Simulation summary

optB88-vdW run on monazite LaPO₄ finished: elastic modulus C33 = 185 GPa, elastic modulus C44 = 46.5 GPa, elastic modulus C66 = 45.2 GPa
B3LYP run on orthorhombic GeS₂ (remark: it relaxed far from the starting structure) finished: cell volume per atom = 31 Å³/atom [experiment: volume 24.82 Å³/atom (diffraction)]
optB86b-vdW run on fluorite-type AuGa₂ finished: aggregate shear modulus = 16.5 GPa, isotropic modulus of elasticity E = 46.0 GPa, Poisson's ratio (polycrystalline average) = 0.395, elastic modulus C11 = 86.7 GPa, elastic modulus C12 = 65.7 GPa, elastic modulus C13 = 65.7 GPa
r2SCAN+D4 run on hexagonal DyCuGe (space group P6₃mc, No. 186) finished: E_form = -0.8 eV per atom
r2SCANh run on covellite CuS (space group P6₃/mmc, No. 194) finished: calculated energy band gap = 0.0 eV
SCAN run on tetragonal UAs₂ (space group P4/nmm, No. 129) (remark: in its own antiferromagnetic order) finished: magnetization M = 0.0 Bohr magnetons per atom
DFT (r2SCAN) run on cubic ZnCo₂O₄ (space group Fd3̄m, No. 227) finished: cell volume per atom = 9 Å³/atom
DFT-PBE run on tetragonal LaCuOS (space group P4/nmm, No. 129) finished: E_form = -2.0 eV per atom
HSEsol run on monoclinic BaCuB₂O₅ (space group C2, No. 5) finished: cell volume per atom = 13 Å³/atom [experiment: volume 13.04 Å³/atom (diffraction)]
HSEsol run on orthorhombic YbCl₂ (space group Pbca, No. 61) finished: E_form = -2.6 eV per atom [experiment: formation enthalpy -800 kJ/mol (298 K)]
HSEsol run on cubic CoSe₂ (space group Pa3̄, No. 205) finished: calculated energy band gap = 0.0 eV [experiment: band gap 0 eV (a metal, no gap)]
r2SCAN+rVV10 run on antifluorite Li₂Se finished: calculated direct gap E_g^dir = 4.09 eV